First-principles data

compound, space group, case, measured, method, remark, result
BaNiS2, P4/nmm, -, -, LDA, -, density of states within about 0.2 eV of the Fermi level 0.462 states/eV per atom
AuCu2Sn, Ama2, "(100) surface, 6.5 Å film", -, PBEsol, -, density of states within about 0.2 eV of the Fermi level 0.395 states/eV per atom
(0001)-oriented ScLa3 surface, P63/mmc, slab thickness = 5.7 Å, -, LDA, -, mean distance to the nearest neighbour 3.246 Å; distance between the film's outermost nuclei 2.661 Å; shortest distance between two atoms 3.246 Å
ZnPS3, C2/m, -, -, r²SCAN+D3(BJ), -, calculated smallest direct gap 2.880 eV
(10-10)-oriented Zn3Cd2MgO6 surface, P31m, slab thickness = 10.2 Å, -, PBE, -, calculated band gap 1.1 eV
CdMg2ZnO4, Pm, -, -, MACE-MPA-0 (machine-learned potential), -, volume 13 Å³/atom
SiGe, Iba2, "As replacing Si (As_Si), doped with 12.5% arsenic", -, PBEsol, -, density of states within about 0.4 eV of the Fermi level 0.264 states/eV per atom
NiFe, R-3m, "(11-20) surface, 7.4 Å film", -, WC, doubtful: it includes the strain energy of another functional's geometry, surface energy 2.6 J/m2
HfN, Immm, -, HfN (Fm-3m): volume = 11.53 Å³/atom (diffraction), PBEsol, -, volume 11 Å³/atom
MoSi3C4, P3m1, -, -, PET-OMat-S (machine-learned potential), -, lowest optical phonon at the zone centre (negative if imaginary) 101.3 cm⁻¹
(110)-oriented zinc-blende ZnS surface, -, slab thickness = 5.7 Å, "ionisation energy = 7.5 eV ((110) face, photoemission)", LDA, -, ionization potential 6.0 eV
CdCl2, P-4m2, "two-dimensional structure, 4L", -, PBE+D3(BJ), -, cleavage energy 0.2 J/m2
InSc4N5, I4/m, "Ti replacing Sc (Ti_Sc), 1/12 substitution", -, PBE, doubtful, net spin moment of the cell 0.141 μB; largest spin moment on one atom 0.031 μB
ZrSn2S6, -, "neutral S vacancy (next to 2 Sn and 1 Zr) in a sheet, 27-atom cell, from the pure elements", -, r2SCAN, -, formation energy 1.9 eV
HfSeTe, P3m1, -, -, PBEsol, -, density of states within about 0.2 eV of the Fermi level 0.240 states/eV per atom
In3Al2GaP3As3, Cm, -, -, RPBE, doubtful: it includes the strain energy of another functional's geometry, energy of mixing from InAlPAs and InGaPAs in the R3m structure 1.350 meV/atom
InSc6N7, C2/m, "neutral Sc vacancy defect (v_Sc) (site 1 of 3), periodic cell with 28 atoms", -, r2SCAN, "doubtful: the moment doesn't fit the electron count, so bands are partly filled on this k-mesh", net spin moment of the cell 1.858 μB; largest spin moment on one atom 0.374 μB
(010)-oriented In3AlSc2N6 surface, C2/m, slab thickness = 9.5 Å, -, PBE, -, electron affinity 3.1 eV
W3TaS4Se4, P3m1, "Sc replacing W (Sc_W) (site 1 of 3), 1/9 substitution", -, PBE, -, density of states within about 0.4 eV of the Fermi level 0.327 states/eV per atom
(11-20)-oriented ZnMgO2 surface, P-6m2, slab thickness = 8.8 Å, "ZnMgO2 (alloy, P63mc): band gap = 4.5 eV (film)", PBE, -, calculated smallest direct gap 2.156 eV
IrCo3Ni2, P-3m1, -, -, PBEsol, -, density of states within about 0.2 eV of the Fermi level 1.300 states/eV per atom; spin polarisation near the Fermi level -45.77 %; largest spin moment on one atom 1.751 μB
BiSbSTe2, R3m, "two-dimensional structure, 1 layer thick", -, PBE+D3(BJ), doubtful, ionization potential 5.1 eV
In2NAs, Pmc21, -, -, RPBE, -, density of states within about 0.4 eV of the Fermi level 0.072 states/eV per atom
(010)-oriented α-SnS surface, Pnma, slab thickness = 4.0 Å, "SnS (Pnma): electron affinity = 3.65 eV (single crystal, 300 K, XPS and IPES)", HSE06@PBE, -, electron affinity 3.7 eV